Computed values

r²SCAN+D3(BJ) run on Cd₃Br₄Cl₂ (space group P-1, triclinic), freestanding sheet, 2 ML finished: E_vac − E_VBM = 7.70 eV
r²SCAN+rVV10 run on NaCl-type CsCl, Ba_Cs defect, on 1 of 16 sublattice sites (remark: doubtful: it includes the strain energy of another functional's geometry) finished: substitution energy = 0.66 eV
DFT (r2SCAN) run on GaAl₄AsSb₄ (space group P1, triclinic) finished: hole effective mass (harmonic mean over directions) = 0.277 m₀
DFT-PBEsol run on InBNSb (space group R3m, rhombohedral), O_N defect, on 1 of 7 sublattice sites finished: substitution energy = -1.56 eV
PBE+D3 run on beta-GaSe (space group P6₃/mmc, hexagonal), freestanding sheet, 4 ML finished: E_vac − E_VBM = 5.22 eV [measured: GaSe (P-6m2): ionisation energy 5.4 eV (ultraviolet photoemission in ultrahigh vacuum)]
DFT-PBEsol run on seifertite (SiO2) (space group Pbcn) finished: electron band mass = 0.41 m₀ [measured: SiO2 (amorphous): electron mass 0.5 m_e (film, tunnelling effective mass, thermally grown thin oxide, Fowler-Nordheim tunnelling)]
MS2 run on MnBi (space group P63/mmc) finished: density of states within about 0.2 eV of the Fermi energy = 0.428 states/eV per atom, mean carrier speed at the Fermi energy = 5.843 10⁵ m/s, spin polarization ratio near the Fermi energy = 6.33 %, maximum local spin moment = 3.526 μB [measured: ordered moment 3.9 μB (for Mn, at 5 K, by neutron diffraction, on a single crystal)]
DFT-PBEsol run on PdPtF6 (space group R-3), (11-20) surface, 13.2 Å film finished: work function Φ = 7.93 eV